{"formula": "Zr3Fe4Ge4", "sg": "Immm", "xc": "r2SCAN", "shear modulus μ [GPa]": 74, "Young modulus [GPa]": 189}
{"formula": "BeSnSb2", "sg": "I-42d", "xc": "r2SCAN+rVV10", "shear modulus μ [GPa]": 35, "Young modulus [GPa]": 86}
{"formula": "Ti3Al", "sg": "P63/mmc", "xc": "r2SCAN", "shear modulus μ [GPa]": 65, "Young modulus [GPa]": 165, "experiment": "shear modulus 59 GPa, Young's modulus 145 GPa (polycrystal, 298 K, stoichiometric binary)"}
{"formula": "Mn5FeIr6", "sg": "Cmmm", "xc": "r2SCAN", "shear modulus μ [GPa]": 142, "Young modulus [GPa]": 352}
{"formula": "Dy3Cu2Ga3", "sg": "Cmcm", "xc": "r2SCAN", "shear modulus μ [GPa]": 46.9, "Young modulus [GPa]": 119}
{"formula": "Ag2BeSiSe4", "sg": "I-4", "xc": "r2SCAN", "shear modulus μ [GPa]": 19, "Young modulus [GPa]": 52}
{"formula": "Sc7In3N2", "sg": "I4/mmm", "xc": "r2SCAN", "shear modulus μ [GPa]": 49, "Young modulus [GPa]": 126}
{"formula": "Hf7SiO16", "sg": "P1", "xc": "r2SCAN", "shear modulus μ [GPa]": 73, "Young modulus [GPa]": 191}
{"formula": "Mo2Ga2C", "sg": "P63/mmc", "xc": "r2SCAN", "shear modulus μ [GPa]": 94, "Young modulus [GPa]": 237}
{"formula": "elpasolite Rb2NaCrF6", "xc": "r2SCAN+U", "shear modulus μ [GPa]": 29, "Young modulus [GPa]": 73}
{"formula": "MgGeAsP", "sg": "I212121", "xc": "r2SCAN+rVV10", "shear modulus μ [GPa]": 32, "Young modulus [GPa]": 82}
{"formula": "BaCuB2O5", "sg": "C2", "xc": "r2SCAN+U", "shear modulus μ [GPa]": 26, "Young modulus [GPa]": 70}
{"formula": "SrMn7O12", "sg": "Im-3", "xc": "r2SCAN+U", "shear modulus μ [GPa]": 83, "Young modulus [GPa]": 219}
{"formula": "Cu2Zn3O2(AsO4)2", "sg": "P-1", "xc": "r2SCAN+U+rVV10", "shear modulus μ [GPa]": 40.2, "Young modulus [GPa]": 104}
{"formula": "KNOF2", "sg": "Pnma", "xc": "r2SCAN", "shear modulus μ [GPa]": 9, "Young modulus [GPa]": 23}
{"formula": "CaNi3Ga2", "sg": "P63/mmc", "xc": "r2SCAN", "shear modulus μ [GPa]": 43, "Young modulus [GPa]": 111}
{"formula": "Mn5FeCo4", "sg": "P4/mmm", "xc": "r2SCAN", "shear modulus μ [GPa]": 97, "Young modulus [GPa]": 244}
{"formula": "Sr2O(CN2)", "sg": "C2/c", "xc": "r2SCAN", "shear modulus μ [GPa]": 22, "Young modulus [GPa]": 59}
{"formula": "Ba4FeNbO8", "sg": "P21/c", "xc": "r2SCAN+U", "shear modulus μ [GPa]": 37, "Young modulus [GPa]": 95}
{"formula": "SrV10O15", "sg": "Cmce", "xc": "r2SCAN+U", "shear modulus μ [GPa]": 85, "Young modulus [GPa]": 219}
{"formula": "Rb3OCl", "sg": "Pnma", "xc": "r2SCAN", "shear modulus μ [GPa]": 8, "Young modulus [GPa]": 21}
{"formula": "Ta3SiC", "sg": "Pnma", "xc": "r2SCAN", "shear modulus μ [GPa]": 128, "Young modulus [GPa]": 329}
{"formula": "Zr5CrSb2", "sg": "I4/mcm", "xc": "r2SCAN", "shear modulus μ [GPa]": 56, "Young modulus [GPa]": 144}
{"formula": "TiV2O6", "sg": "Cm", "xc": "r2SCAN+U", "shear modulus μ [GPa]": 79, "Young modulus [GPa]": 202}
{"formula": "AcP", "sg": "P63/mmc", "xc": "r2SCAN+rVV10", "shear modulus μ [GPa]": 13, "Young modulus [GPa]": 36}
{"formula": "YTi2Ga4", "sg": "I4/mmm", "xc": "r2SCAN", "shear modulus μ [GPa]": 62, "Young modulus [GPa]": 154}
{"formula": "NaLi2BP2O8", "sg": "P-1", "xc": "r2SCAN+rVV10", "shear modulus μ [GPa]": 39, "Young modulus [GPa]": 98}
{"formula": "K3Mn2O8", "sg": "R-3m", "xc": "r2SCAN+U", "shear modulus μ [GPa]": 16, "Young modulus [GPa]": 42}
{"formula": "ScMgIn", "sg": "P-62m", "xc": "r2SCAN", "shear modulus μ [GPa]": 44, "Young modulus [GPa]": 107}
{"formula": "LaIr2Ga3", "sg": "Cmcm", "xc": "r2SCAN", "shear modulus μ [GPa]": 48, "Young modulus [GPa]": 129}
{"formula": "Ni3Fe2(SeO3)6·2H2O", "sg": "P-1", "xc": "r2SCAN+U+rVV10", "shear modulus μ [GPa]": 33, "Young modulus [GPa]": 81}
{"formula": "Dy6Mn23", "sg": "Fm-3m", "xc": "r2SCAN", "shear modulus μ [GPa]": 60, "Young modulus [GPa]": 139}